First-principles data

orthorhombic SnTiO4 (Pnc2, #30) by DFT-r2SCAN => volume 11.2 Å³/atom
rhombohedral MoSiC2 (R3m, #160) by DFT-PBE => volume 11.7 Å³/atom
LaYN2 (P4/mmm) by DFT-PBEsol => volume 16.3 Å³/atom
2H graphite (C) by r²SCAN+rVV10 => volume 8.7 Å³/atom; vs experiment: volume = 8.82 Å³/atom (diffraction)